Task: estimate the r2SCAN+D4 result for NOClF₂ (P2₁/m, No. 11).
Answer: D_calc 2.13 g cm⁻³ and ΔE vs. competing phases 5 meV per atom

Measurements on ReO3 (Pm-3m) find a formation enthalpy of -620 kJ/mol (298 K).
Q: What does r²SCAN give for ReO3 (P6/mmm)?
A: The ΔEf is -1.69 eV/atom.

Q: What does r2SCAN, averaged at 300 K give for ScSbSi2Te6 (R3)?
A: The mean hole effective mass mh* is 0.66 m₀.

In the lab, InBr3 (C2/m) shows a volume of 30.33 Å³/atom (diffraction).
Q: What does r2SCAN+rVV10 give for InBr₃ (indium(III) bromide) (C2/m, No. 12)?
A: The V/N is 30.9 Å3/atom.

Task: estimate the r²SCAN result for zinc platinum oxide (Zn₂Pt₃O₈) (C2/m, No. 12).
Answer: V/N 11.6 Å3/atom

Task: estimate the Boltzmann equation in r2SCAN result for PtO2 (Fd-3m) (temperature: 300).
Answer: directionally averaged lattice contribution to the thermal conductivity at 300 K (DFT, r2SCAN) 95.4 W/mK

Q: What does r2SCAN+rVV10 give for Pt3Bi2 (P-6m2)?
A: The magnetic moment per atom is 0.00 μB per atom.

Q: What does DD-r2SCANH with spin-orbit coupling give for RaPoO₃ (R3c, No. 161)?
A: The bandgap difference (lowest direct − fundamental, DD-r2SCANH) is 0.00 eV.